Computed values

CsAgAlF₆ [C2]; HSE; atomic volume 18.8 Å³ per atom [measured: CsAgAlF6 (Pnma): volume = 15.37 Å³/atom (diffraction)]